DFT results

Experiment gives unstrained CdTe (F-43m) a volume of 34.01 Å³/atom (diffraction). PBE predicts that zincblende CdTe (space group F-43m) (-1% biaxial strain in the (110) plane) has a volume of 36.0 Å^3/atom.
LDA predicts that ZnCs2S2 (space group Ibam) has a volume of 29.6 Å^3/atom.
PET-OMat-S (machine-learned potential) gives FePdLaGe2 (space group F222) (-0.8% biaxial strain in the (001) plane) a volume of 18.9 Å^3/atom.
SevenNet-0 (machine-learned potential) gives ScInO3 (space group P63/mmc) a volume of 13.2 Å^3/atom.
Experiment gives unstrained SiO2 (P3121) a volume of 12.56 Å³/atom (diffraction). PET-MAD-S 1.6+D3(BJ) (machine-learned potential) gives SiO2 (space group Ima2) (-2.4% biaxial strain in the (001) plane) a volume of 16.7 Å^3/atom.
Experimentally, unstrained TaTlS3 (Pnma) has a volume of 22.97 Å³/atom (diffraction). r2SCAN predicts that TaTlS3 (space group Pnma) (+0.75% uniaxial strain along [100]) has a volume of 23.8 Å^3/atom.
PET-OMAD-S (machine-learned potential) predicts that GaNi2As (space group Pmn21) has a volume of 13.2 Å^3/atom.
PBE+D3(BJ) gives SnMo3S4Se4 (space group Pmm2) (-2.25% biaxial strain in the (010) plane) a volume of 19.4 Å^3/atom.
PBE gives VCrO3 (space group R-3) a volume of 9.9 Å^3/atom.
When RuTi (Pm-3m) at ambient pressure is measured, the volume is 14.42 Å³/atom (diffraction). MACE-MPA-0 (machine-learned potential) predicts that B2 RuTi (space group Pm-3m) (at 1.5 GPa) has a volume of 14.5 Å^3/atom.
MACE-MPA-0 (machine-learned potential) predicts that SnCdPtCa (space group Amm2) has a volume of 22.8 Å^3/atom.
PBEsol predicts that Sn3TiO8 (space group I-42m) has a volume of 11.0 Å^3/atom.
PET-OMat-S+D3(BJ) (machine-learned potential) predicts that CdSiMoO6 (space group P312) has a volume of 11.4 Å^3/atom.
SevenNet-l3i5 (machine-learned potential) gives ZnMgO2 (space group P4/mmm) a volume of 9.9 Å^3/atom.
In the lab, MoN (P63mc) shows a volume of 10.01 Å³/atom (diffraction). WC gives NiAs-type MoN (space group P63/mmc) a volume of 9.9 Å^3/atom.
Measurements on BiSe (Fm-3m) find a volume of 26.87 Å³/atom (diffraction). PBE predicts that rocksalt BiSe has a volume of 29.2 Å^3/atom.
PBEsol predicts that Pb2SSe (space group R-3m) has a volume of 27.0 Å^3/atom.
In experiments on ScZn (Pm-3m), the volume is 18.80 Å³/atom (diffraction). PBE predicts that B2 ScZn has a volume of 18.9 Å^3/atom.
PET-OMat-S (machine-learned potential) predicts that PtCo3Si4 (space group R3) (+2% uniaxial strain along [0001]) has a volume of 11.9 Å^3/atom.
PBE+D3(BJ) predicts that InB5N5P (space group Amm2) has a volume of 11.0 Å^3/atom.
PBE gives ZnNi3O4 (space group Pm-3n) a volume of 9.6 Å^3/atom.
In the lab, SnWO4 (Pnna) shows a volume of 13.65 Å³/atom (diffraction). PBE gives SnWO4 (space group P4/mmm) a volume of 10.8 Å^3/atom.
PET-OMAD-S+D3(BJ) (machine-learned potential) predicts that BeSbSe3 (space group R-3) has a volume of 20.6 Å^3/atom.
Experimentally, Ru (P63/mmc) has a volume of 13.57 Å³/atom (diffraction). PBEsol predicts that fcc Ru has a volume of 13.4 Å^3/atom.
PBEsol gives AlGaN2 (space group P3m1) (+0.8% biaxial strain in the (0001) plane) a volume of 11.0 Å^3/atom.
PBE predicts that Mg3N2O8 (space group P21/c) (-1% uniaxial strain along [001]) has a volume of 10.9 Å^3/atom.
r2SCAN gives SnSi4Ge5 (space group Cm) (-3% uniaxial strain along [001]) a volume of 22.1 Å^3/atom.
MACE-MPA-0 (machine-learned potential) gives MnFe2 (space group C2/m) a volume of 10.7 Å^3/atom.
PET-OMAD-S (machine-learned potential) gives Al2NP (space group P3m1) a volume of 15.0 Å^3/atom.
MACE-MPA-0 (machine-learned potential) gives GaFe2O4 (space group Imma) (+1% biaxial strain in the (100) plane) a volume of 11.5 Å^3/atom.
rVV10 predicts that SnTiTe4 (space group P3m1) has a volume of 31.2 Å^3/atom.
PET-MAD-S 1.6 (machine-learned potential) predicts that GeSiC2 (space group P63mc) has a volume of 11.1 Å^3/atom.